Computed values

* ordered Hf0.5Zr1.5Pd (P4mm), pressurized to 2 GPa: WC cell volume per atom 19.1 Å³/atom
* ReB2-type ruthenium diboride (P63/mmc): rev-vdW-DF2 cell volume per atom 8.9 Å³/atom; vs expt.: RuB2 (Pmmn): volume = 8.97 Å³/atom (diffraction)
* L10 MnNi (P4/mmm): HSE cell volume per atom 13.0 Å³/atom; vs expt.: volume = 11.89 Å³/atom (diffraction)
* HfTiZrNi4Sb4 (I-4): GGA-PBEsol cell volume per atom 19.0 Å³/atom
* zirconium monosilicide (ZrSi) (Pm-3m): optPBE-vdW cell volume per atom 18.5 Å³/atom; vs expt.: ZrSi (Cmcm): volume = 17.49 Å³/atom (diffraction)
* Al1 As6 Ga4 Y1 (P3m1): GGA-PBEsol cell volume per atom 24.2 Å³/atom
* Cd2 Si1 Te4 (I-42m): GGA-PBEsol cell volume per atom 33.3 Å³/atom
* Cd1 Mg2 O3 (P-3m1): SevenNet-0+D3(BJ) (machine-learned potential) cell volume per atom 10.7 Å³/atom
* Ag4Se3 (I41/amd): r²SCAN cell volume per atom 27.8 Å³/atom
* Cu1 Ir1 Sc1 (Cmcm): r2SCAN+D3(BJ)-ATM cell volume per atom 15.8 Å³/atom
* Al1 W1 (P4/nmm): WC cell volume per atom 15.4 Å³/atom
* hcp Mn (P63/mmc): r²SCAN cell volume per atom 10.4 Å³/atom; vs expt.: Mn (I-43m): volume = 12.21 Å³/atom (298 K, diffraction)
* Ba2 Cu1 F1 O2 (R-3m): GGA-PBEsol cell volume per atom 21.1 Å³/atom
* Ba4YLu3O10 (C2): B3LYP+SOC cell volume per atom 18.6 Å³/atom
* Al1 Ga6 P3 Sb4 (R3m): GGA-PBEsol cell volume per atom 24.9 Å³/atom
* ordered InP0.4Sb0.6 (R3m): PBE0-1/3 cell volume per atom 30.7 Å³/atom
* ordered Ba0.25Sr0.75IBr (Pm): PET-OMat-S (machine-learned potential) cell volume per atom 35.6 Å³/atom
* O8 Pd1 Pt1 Ru2 (Immm): r2SCAN+rVV10 cell volume per atom 10.6 Å³/atom
* Au1 Ta3 (Cmmm): GGA-PBEsol cell volume per atom 17.3 Å³/atom; vs expt.: Au1 Ta3 (Pm-3n): volume = 17.78 Å³/atom (diffraction)
* ThNI (P4/nmm): LDA+SOC cell volume per atom 24.6 Å³/atom
* KAlSeS (C2): r²SCAN cell volume per atom 32.0 Å³/atom
* Ag1 Rh2 Si1 (P4/mmm): r²SCAN cell volume per atom 14.1 Å³/atom
* Ge1 Nb1 Si7 W3 (P4mm): vdW-DF3-opt2 cell volume per atom 14.1 Å³/atom
* Cu1 Ga1 Hf1 (P-6m2): optB88-vdW cell volume per atom 16.3 Å³/atom
* Ca2 Mg1 Te3 (Cc): vdW-DF-cx cell volume per atom 40.3 Å³/atom
* Ag2CdSnSeS3 (Pm): HSE (remark: doubtful: this method may have relaxed the cell to another structure than the given one) cell volume per atom 26.8 Å³/atom
* Cu1 Ga1 Se4 Sn1 (I-4): r²SCAN cell volume per atom 25.1 Å³/atom
* As1 B3 P1 Sb1 (P3m1), pressurized to 8 GPa: PET-MAD-S 1.6 (machine-learned potential) cell volume per atom 13.7 Å³/atom
* Br4 Cd1 Nb1 (C2/m): HSE06+D3(BJ) cell volume per atom 25.5 Å³/atom
* Rb2TeCl2Br4 (I4/m): PET-OMat-S (machine-learned potential) cell volume per atom 37.0 Å³/atom
* Mo1 Rh6 Ta1 (P-6m2): MS1 cell volume per atom 14.1 Å³/atom
* hafnium monosulfide (HfS) (P63mc): r2SCAN+rVV10 cell volume per atom 20.6 Å³/atom